Simulation summary

| compound | space group | case | experiment | theory | remark | result |
|---|---|---|---|---|---|---|
| O10 Pd1 Pt1 Te4 | P1̄, triclinic | - | - | LDA | - | calculated smallest direct gap 0.301 eV |
| BaCaTi2O6 | Amm2 | - | - | PBE | - | calculated widest gap near the Fermi level 2.253 eV; calculated gap between filled and empty levels 2.253 eV |
| Hf1 Si8 Ti1 Zr2 | Cm, monoclinic | neutral Zr monovacancy (V_Zr) (site 2 of 2), cell size N_atoms = 36 | - | r²SCAN | - | density of states within about 0.4 eV of the Fermi level 0.225 states/eV per atom |
| ordered Mg₀.₆Zn₀.₄O | C2/m, monoclinic | - | - | WC | - | calculated widest gap near the Fermi level 2.637 eV; calculated gap between filled and empty levels 2.637 eV |
| Co2 Ni3 Si10 | Immm, orthorhombic | - | - | PBEsol | - | density of states within about 0.4 eV of the Fermi level 0.169 states/eV per atom |
| W2MoS6 | Cm | - | - | GLLB-SC | - | calculated smallest direct gap 1.769 eV |
| ScAgO2 | P63/mmc | Mg substituting for Ag, 25% Mg | undoped ScAgO2 (R-3m): optical gap 3.8 eV (powder, diffuse reflectance) | PBE | - | calculated widest gap near the Fermi level 0.395 eV; calculated gap between filled and empty levels 0.000 eV |
| S1 Se2 Sn2 Te1 | Pm, monoclinic | 2D sheet, number of layers: 2 | - | r2SCAN+D3(BJ) | doubtful | electron affinity 5.63 eV |
| Pt2S2SeTe | P3m1 | sheet, 1 layer | - | PBE | doubtful: it includes the strain energy of another functional's geometry | formation energy -0.31 eV per atom |
| Cd1 Pb1 Te2 (112̄0) surface | R3̄m, rhombohedral | film 6.6 angstroms in thickness | - | PBEsol | - | ionization energy 4.62 eV |
| Ge1 Si1 Ta1 Ti1 (100) surface | Pmn2₁, orthorhombic | film 7.0 angstroms in thickness | - | PBE | - | surface energy 1.64 J/m² |
| As1 Ga3 In3 Sb5 | Cm, monoclinic | - | - | PBEsol | - | density 5.621 g/cm³; mean distance to the nearest neighbour 2.615 Å; lattice constant a 7.640 Å; lattice constant b 13.25 Å; lattice constant c 7.656 Å; β of the conventional cell 109.4 ° |
| Al4 Cu1 Zn1 (100) surface | I422, tetragonal | film 12.2 angstroms in thickness | - | PBE+D3(BJ) | doubtful: it includes the strain energy of another functional's geometry | surface energy 1.46 J/m² |
| Ag2 Au1 Pt3 | P4/mmm, tetragonal | - | - | PBEsol | - | volume 15.8 Å³ per atom |
| Ga1 In2 Te3 | P3̄m1, trigonal | neutral Te antisite on the In site (Te_In), 24-atom simulation cell, with respect to the elemental phases | - | PBE | doubtful: it includes the strain energy of another functional's geometry | formation energy 0.98 eV |
| Al1 Ga1 In2 N4 | P3m1, trigonal | neutral Al monovacancy (V_Al), cell size N_atoms = 32 | - | r²SCAN | - | calculated widest gap near the Fermi level 0.431 eV; calculated gap between filled and empty levels 0.360 eV |
| Hf1 S3 Se1 Zr1 | P3m1, trigonal | neutral S monovacancy (V_S) (site 2 of 3), 24-atom simulation cell, with respect to the elemental phases | - | LDA | doubtful: it includes the strain energy of another functional's geometry | formation energy 4.29 eV |
| C | R3̄m, rhombohedral | 2D sheet, number of layers: 2 | C (graphene, P6/mmm): ionisation energy 4.6 eV (monolayer) | PW91 | - | ionization energy 4.31 eV |
| stishovite (SiO₂) | P4₂/mnm, tetragonal | neutral Si monovacancy (V_Si), Si-rich environment, 24 atoms per supercell | - | MACE-MPA-0 (machine-learned potential) | - | formation energy 13.46 eV |
| S2 Sn1 Te2 Ti1 | P3m1, trigonal | Bi replacing Sn (Bi_Sn), 1 out of 4 | - | PBE+D3(BJ) | - | substitution energy 0.42 eV |
| half-Heusler MgCuSn | - | - | - | PBE | doubtful | density of states within about 0.4 eV of the Fermi level 0.353 states/eV per atom |
| Co1 Fe1 | P2₁/m, monoclinic | - | Co1 Fe1 (Pm-3m): volume 11.66 Å³/atom (diffraction) | PBE | - | volume 11.5 Å³ per atom |
| Ca1 P4 Sr1 Zn4 | C2/m, monoclinic | - | - | r²SCAN | - | lattice constant a 15.60 Å; lattice constant b 4.049 Å; lattice constant c 7.007 Å; density 4.310 g/cm³; mean distance to the nearest neighbour 2.540 Å; β of the conventional cell 116.7 ° |
| corundum-type In2O3 | R-3c | (0001) surface, 12.3 Å film | In2O3 (Ia-3): electron affinity 4.3 eV | HSE06@PBE | - | electron affinity 4.84 eV |
| ScNbSi2 | Pmn21 | (100) surface, 3.7 Å film | - | MS2 | doubtful: the gap is so narrow that the bands may be crossed or inverted | calculated band gap 0.06 eV |
| La1 Si8 Sr3 | R32, rhombohedral | Ge replacing Si (Ge_Si) (site 1 of 2), 1 out of 16 | - | r2SCAN+SOC | - | density of states within about 0.4 eV of the Fermi level 0.325 states/eV per atom |
| 1T-HfS2 | P-3m1 | sheet, 1 layer | - | PBE+D3(BJ) | - | cleavage energy 0.39 J/m² |
| ordered GaSe₀.₇₅S₀.₂₅ | - | 2D sheet | - | PBEsol | - | ionization energy 5.97 eV |
| Ag2 Cl6 Re1 | R3̄, rhombohedral | - | - | PBE | - | largest spin moment on one atom 2.137 μB |
| Ca1 Sn1 Te2 | P4/mmm, tetragonal | - | - | HSE06 | - | calculated band gap 0.25 eV |
| In6P4SbAs | P2 | - | - | LDA | - | calculated gap between filled and empty levels 0.000 eV |
| ordered MoSe₁.₇₅S₀.₂₅ | R3m, rhombohedral | 2D sheet, number of layers: 2 | - | r2SCAN+D3(BJ) | - | mean distance to the nearest neighbour 2.484 Å; height between the outermost atoms 9.849 Å; mean spacing of the layers 6.489 Å |